With GGA-PBEsol, we obtain for trigonal Cd2HgZn3Te6 (P3m1, No. 156) (P3m1-type order, 30% pairs of dissimilar atoms) a volume of 31 Å³ per atom. With MACE-MPA-0 (machine-learned potential), we obtain for cubic perovskite CsCaBr3 (Pm-3m) a volume of 38 Å³ per atom. Calculations on CsCl-type MgRh (Pm-3m, No. 221) with GGA-PBE yield a volume of 16 Å³ per atom. Experiment gives MgRh (Pm-3m) a volume of 14.88 Å³/atom (diffraction). Calculations on rhombohedral ordered In0.8Al0.2As (R3m, No. 160) with GGA-PBEsol yield a volume of 27 Å³ per atom. Calculations on rhombohedral GeGa2Te4 (R-3m, No. 166) (under 1.5 GPa) with rev-vdW-DF2 yield a volume of 26 Å³ per atom. Calculations on hexagonal MnPd (P-6m2, No. 187) with GGA-PBEsol (remark: not the ground state) yield a volume of 15 Å³ per atom. When MnPd (P4/mmm) is measured, the volume is 14.84 Å³/atom (diffraction). Calculations on Mg3As2 (Pn-3m) with r²SCAN yield a volume of 23 Å³ per atom. When it is measured, the volume is 22.70 Å³/atom (diffraction). Calculations on tetragonal La2Cu2V3O10 (I4/mmm, No. 139) with PBE+U yield a volume of 12 Å³ per atom.